Crystal	Symmetry	System	Theory	Remark	Result	measured
Ni3Cu3Sn2	Pmm2	-	PET-OMat-S (machine-learned potential)	-	lowest q = 0 optical phonon frequency ν_opt (minus sign if imaginary) 90.95 cm⁻¹	-
ordered CdS0.5Se0.5	R3m, #160	-	LDA	-	elastic stiffness coefficient c33 97.36 GPa; elastic stiffness coefficient c44 14.54 GPa; VRH Poisson's ratio 0.375; polycrystalline longitudinal sound velocity 3.962 km/s; transverse acoustic velocity v_T in polycrystalline form 1.774 km/s; elastic Debye temperature θ_D 202.0 K	-
Li3AgCl3Br	I4mm	+2% uniaxial strain along [110], other dimensions held	HSE06@PBE	-	calculated band gap 3.75 eV	-
LiVO2	R3m, #160	-	TPSS	doubtful	density of states within about 0.2 eV of the Fermi energy 0.537 states/eV per atom; ⟨v_F⟩ 2.708 10⁵ m/s	-
zirconium orthogermanate (ZrGeO4)	I-4m2, #119	biaxially strained by +3% in the (110) plane, cell otherwise fixed	HSE06@PBE	-	calculated band gap 4.14 eV	-
ordered Cs0.5K0.25Li0.25Cl	P4mm, #99	-	rSCAN	-	calculated band gap 4.39 eV	-
Cd2AsCl	R3m, #160	ε_biax = +0.8% in the (0001) plane	WC	-	mean atomic volume 28.0 A^3/atom	-
ordered In0.5Al0.5SnO3	R3, #146	ε_biax = +1% in the (0001) plane	GGA-PBEsol	-	reciprocal of the direction-averaged inverse hole effective mass 2.175 m0; energy difference ΔE with respect to the unstrained lattice 1.886 meV atom⁻¹; mean in-plane stress σ_∥ (positive = tensile) 2.687 GPa	-
Na2MnCoAs2	P-4m2, #115	ε_biax = -0.8% in the (110) plane	WC	doubtful	net spin moment 0.27 Bohr magnetons per atom	-
ordered Sn0.5Si0.5O2	Cmmm, #65	ε_biax = +0.5% in the (010) plane	GW (G0W0 from PBE)	-	calculated lowest direct bandgap 3.963 eV	-
KInS2	I-42d, #122	-	HSE06@PBE	-	calculated lowest direct bandgap 2.896 eV	-
4H diamond (C)	P63/mmc	-	AM05	-	calculated lowest direct bandgap 5.241 eV	C (diamond, Fd-3m): smallest direct gap = 7.3 eV (298 K)
tetragonal perovskite strontium zirconium trioxide	-	uniaxial strain ε = -1% along [110]	GGA-PBE	-	mean atomic volume 14.1 A^3/atom	unstrained SrZrO3 (Pnma): volume = 13.79 Å³/atom (diffraction)
Co3Ge2	P-6m2, #187	uniaxial strain ε = +0.75% along [0001]	optB88-vdW	-	net spin moment 0.36 Bohr magnetons per atom	-
kesterite Cu2ZnSnSe4	I-4	+2.4% biaxial strain in the (001) plane	PBEsol+U	-	energy difference ΔE with respect to the unstrained lattice 5.357 meV atom⁻¹; mean in-plane stress σ_∥ (positive = tensile) 1.570 GPa	-
Ag4CuNiSn2	P-4m2, #115	-	PET-OMat-S (machine-learned potential)	-	lowest q = 0 optical phonon frequency ν_opt (minus sign if imaginary) 52.39 cm⁻¹	-
SrCaAsI	Pmm2, #25	ε_biax = +0.5% in the (001) plane	optB88-vdW	-	reciprocal of the direction-averaged inverse hole effective mass 0.850 m0	-
YLuTaNbO8	P2	-	mBJ	-	calculated lowest direct bandgap 4.492 eV	-
La2CoO4	I4/mmm, #139	ε_biax = +1% in the (001) plane	SevenNet-l3i5 (machine-learned potential)	-	energy difference ΔE with respect to the unstrained lattice 1.446 meV atom⁻¹; mean in-plane stress σ_∥ (positive = tensile) 1.691 GPa	-
aluminum orthoniobate (AlNbO4)	Cmmm, #65	uniaxial strain ε = +1% along [001]	r²SCAN	-	energy difference ΔE with respect to the unstrained lattice 1.223 meV atom⁻¹; uniaxial stress (tension positive) 3.902 GPa	-
LiSbTe2	R3m, #160	-	GGA-PBE	-	mean atomic volume 36.9 A^3/atom	-
Sr3Zr2O7	I4/mmm, #139	-	GGA-PBEsol	-	mean atomic volume 14.8 A^3/atom	-
TiNi2Sb	P63/mmc	-	SevenNet-0 (machine-learned potential)	-	Voigt–Reuss–Hill shear modulus 16.78 GPa; isotropic Young's modulus in the Voigt–Reuss–Hill (VRH) scheme 48.47 GPa; elastic stiffness coefficient c11 174.6 GPa; elastic stiffness coefficient c12 156.8 GPa; elastic stiffness coefficient c13 111.9 GPa; elastic stiffness coefficient c33 191.1 GPa	-
akimotoite (magnesium metasilicate)	R-3, #148	ε_biax = -3% in the (0001) plane	r²SCAN	-	lattice parameter along the a axis 4.589 Å; length of lattice vector c 13.72 Å; D_calc 3.998 g/cc; mean NN distance 1.781 Å; shortest Mg–neighbor distance in the first coordination shell 1.957 Å; longest Mg–neighbour distance in the first coordination sphere 2.131 Å	unstrained MgSiO3 (ilmenite, R-3): a = 4.722, c = 13.56 Å (hexagonal setting, powder X-ray diffraction), density = 3.81 g/cm³
MoAg	P-6m2, #187	using the CoAg cell parameters	LDA	-	density of states within about 0.2 eV of the Fermi energy 0.659 states/eV per atom; ⟨v_F⟩ 6.231 10⁵ m/s	-
sodium metaniobate (NaNbO3)	R3m, #160	sheared by +4.5% between the [1-100] and [11-20] axes	GGA-PBEsol	-	calculated lowest direct bandgap 2.829 eV	unstrained NaNbO3 (Pbcm): smallest direct gap = 4.45 eV (295 K, spectroscopic ellipsometry)
rhombohedral tungsten(IV) sulfide	-	-	GW (G0W0 from PBE)	-	calculated band gap 1.30 eV	optical gap = 2.07 eV (3R)
Li2CaMn3O8	R-3m, #166	-	PBE+U	-	largest local spin magnetic moment μ_spin 3.144 Bohr magnetons	-
CoCu3	Pmmm, #47	-	RPBE	-	net spin moment 0.38 Bohr magnetons per atom	-
β-gallium monoselenide	P6_3/mmc, #194	P = 1.5 GPa	PBE+D3(BJ)	-	relative volume variation -4.274 %	-
SrCuNiAs2	I-4m2, #119	ε_biax = +2.25% in the (110) plane	GGA-PBEsol	-	mean atomic volume 18.1 A^3/atom	-
Li2IrS3	C2/m, #12	-	GGA-PBEsol	-	mean S-site bond distance (CN = 4) 2.426 Å	-